Calculated properties

| formula | space group | system | theory | remark | result | lab value |
|---|---|---|---|---|---|---|
| tetragonal SrLa9Al2N8 | P4mm | - | r2SCAN | the magnetic order is undecided | maximum local moment m_max 0.07 μ_B; magnetization 0.03 T; spin polarization ratio at the Fermi energy (absolute value) 2 % | - |
| cubic RaTiO3 | Pm-3m | - | HSE06 | - | calculated bandgap 3.04 eV | - |
| tetragonal SmFe2Si2 | I4/mmm | (001) face | r2SCAN | - | electron work function 2.30 eV | - |
| orthorhombic NdPdGa | Pnma | - | r2SCAN | - | elastic shear modulus 22 GPa; Young's modulus 62 GPa | - |
| monoclinic InGa3(BO3)4 | C2/c | - | HSE06 | - | calculated minimum direct energy gap 5.19 eV | - |
| orthorhombic ThHf2N4 | Pnma | - | r²SCAN+rVV10 | - | elastic shear modulus 114 GPa; Young's modulus 291 GPa | - |
| rhombohedral Pd4Pb | R-3m | (20-25) face | r2SCAN | - | electron work function 4.67 eV | - |
| hexagonal Ti5AlB8 | P63/mmc | - | r2SCAN | - | magnetic moment 0.00 Bohr magnetons per atom | - |
| orthorhombic Mn3AlB4 | Pmmm | - | r2SCAN | - | magnetic moment 0.00 Bohr magnetons per atom | - |
| Ruddlesden-Popper barium orthostannate | - | - | HSE06 | - | calculated minimum direct energy gap 4.82 eV | - |
| tetragonal YCuTh2O5S | P4/nmm | - | r2SCAN | - | ΔH_f -3.40 eV per atom | - |
| Sr8Sn7AsO24 | P1 | - | r²SCANh | - | atomic volume 13.0 Å^3/atom | - |
| monoclinic SrLaZnSbO6 | P21 | - | HSE06 | - | calculated bandgap 4.35 eV | - |
| tetragonal Th11O12Te10 | I4/mmm | - | r²SCAN+rVV10 | - | bulk elastic modulus 75 GPa | - |
| tetragonal CuHg | P4/nmm | (111) face | r2SCAN | perhaps lowered by a distortion | surface energy per unit area 0.56 J/m² | - |
| orthorhombic Ti2AlGe3 | Amm2 | - | r2SCAN | - | calculated density 5.96 g cm⁻³; decomposition energy (negative if stable) -7 meV atom⁻¹; atomization energy per atom 4.57 eV per atom; DOS at the Fermi level 0.30 per eV per atom | - |
| cubic Th3Pt3Sb4 | I-43d | (211) face | r2SCAN | may be polar | surface energy per unit area 1.27 J/m² | - |
| hexagonal barium stannate (BaSnO3) | P63/mmc | - | r2SCAN | - | calculated density 6.88 g cm⁻³; atomization energy per atom 5.20 eV per atom | BaSnO3 (cubic, Pm-3m): density = 7.24 g/cm³ (298 K) |
| tetragonal HfNi2Si2 | I4/mmm | (116) face, nonmagnetic calculation | r2SCAN | - | electron work function 4.32 eV | - |
| triclinic Gd8Cr7O24 | P-1 | - | HSE06 | - | calculated bandgap 2.03 eV | - |
| orthorhombic Mg6ZnAlSbTe7 | Pmn21 | - | HSE06 with spin-orbit coupling where it matters, at 300 K | - | density of states effective mass of holes calculated with the HSE06 hybrid functional 0.46 m_0 | - |
| hexagonal Ni2SnTe2 | P63/mmc | - | r2SCAN | - | ΔH_f -0.27 eV per atom | - |
| SrAl3 | Cmcm | - | derived from r²SCAN, and from the RPA on the lowest face (on RPBE's orbitals, with r²SCAN's relaxation) | - | Rice–Thomson ratio μb/γ (b = atomic spacing, γ = RPA surface energy) 10.9 | - |
| monoclinic Co10Ni2BP11 | Pm | (001) face, nonmagnetic calculation | PBEsol | - | surface energy per unit area 1.60 J/m² | - |
| tetragonal TiNi14Al | P4/mmm | - | r2SCAN | - | bulk elastic modulus 208 GPa | - |
| orthorhombic Ge2ON2 | Imm2 | (010) face | r²SCAN+rVV10 | - | surface energy per unit area 1.61 J/m² | - |
| orthorhombic TlInTeO6 | Cmmm | (110) face | r²SCAN+rVV10 | - | surface energy per unit area 1.27 J/m² | - |
| Sr2OF2 | P-3m1 | - | HSE06 | - | calculated bandgap 5.87 eV | - |
| orthorhombic BaIrZn3 | Imma | - | r2SCAN | - | atomic volume 22.5 Å^3/atom | - |
| Ni2NbSn | Fm-3m | - | r2SCAN | - | atomic volume 14.5 Å^3/atom | volume = 14.74 Å³/atom (diffraction) |
| monoclinic CaAl2SiO6 | P21/c | - | r²SCAN+U ΔSCF, scaled to measurement | - | estimated E_abs (Ce³⁺, lowest 4f→5d) 3.65 eV | - |
| monoclinic Cd3(SH)S2Cl | P21/m | - | HSE06 | - | calculated minimum direct energy gap 2.77 eV; calculated band gap in the presence of spin-orbit coupling 2.75 eV | - |